{"formula": "2H-carborundum", "case": "(10-10) in-plane biaxial strain of -0.75%", "xc": "DFT (PBEsol)", "V/N [Å3/atom]": 10.2, "lab value": "unstrained SiC (P63mc): volume = 10.34 Å³/atom (diffraction)"}
{"formula": "SiGe", "sg": "P-6m2, hexagonal", "case": "(10-10) in-plane biaxial strain of -3.6%", "xc": "rSCAN", "V/N [Å3/atom]": 20.2}
{"formula": "vacancy-ordered double perovskite Rb2TiCl6", "sg": "Fm-3m", "xc": "DFT (r2SCAN)", "V/N [Å3/atom]": 27.6, "lab value": "volume = 27.13 Å³/atom (diffraction)"}
{"formula": "GaB2P3", "sg": "I-4m2, tetragonal", "xc": "DFT (PBEsol)", "V/N [Å3/atom]": 14.1}
{"formula": "Tl", "sg": "P63/mmc", "xc": "DFT (PBEsol)", "V/N [Å3/atom]": 28.7, "lab value": "volume = 28.57 Å³/atom (297 K, diffraction)"}
{"formula": "magnesium sulphide (MgS)", "sg": "P6_3mc, hexagonal", "xc": "PET-OMat-S+D3(BJ) (machine-learned potential)", "V/N [Å3/atom]": 22.2, "lab value": "MgS (Fm-3m): volume = 17.61 Å³/atom (diffraction)"}
{"formula": "titanium trialuminide (TiAl3)", "sg": "P4/mmm, tetragonal", "xc": "EAM (force field)", "V/N [Å3/atom]": 17.0}
{"formula": "rhombohedral KNbO3", "sg": "R3m", "xc": "PET-OMAD-S (machine-learned potential)", "V/N [Å3/atom]": 12.9, "lab value": "KNbO3 (P4mm): volume = 12.98 Å³/atom (diffraction)"}
{"formula": "Ruddlesden-Popper dibarium stannate", "sg": "I4/mmm, tetragonal", "xc": "AM05", "V/N [Å3/atom]": 16.3, "lab value": "volume = 16.17 Å³/atom (diffraction)"}
{"formula": "CsCl-type LuAu", "xc": "DFT (r2SCAN)", "V/N [Å3/atom]": 21.5, "lab value": "volume = 21.35 Å³/atom (diffraction)"}
{"formula": "breithauptite (nickel monoantimonide)", "xc": "PET-OMat-S (machine-learned potential)", "V/N [Å3/atom]": 17.5, "lab value": "volume = 17.22 Å³/atom (diffraction)"}
{"formula": "B2NP", "sg": "P3m1, trigonal", "case": "uniaxial strain ∥ [1-100]: +2.4%", "xc": "PET-OMAD-S (machine-learned potential)", "V/N [Å3/atom]": 8.8}